Calculations on the (11-20) surface of NbC (space group P63/mmc) (7.8 Å film) with DFT (PBE) yield a work function of 3.80 eV. When NbC (Fm-3m) is measured, the work function is 4.1 eV.

Calculations on a 2D slab of molybdenum rhenium sulfide (MoReS4) (space group Cm, no. 8) (3-layer stack) with rVV10 yield a work function of 4.59 eV.

With r2SCAN meta-GGA, we obtain for a (110)-oriented ordered RuGe0.5Si0.5 surface (space group P4/mmm, no. 123) (4.2 Å thick film) a work function of 4.77 eV.

Calculations on a 2D slab of NbSSe with DFT (PBEsol) (remark: doubtful) yield a work function of 5.87 eV.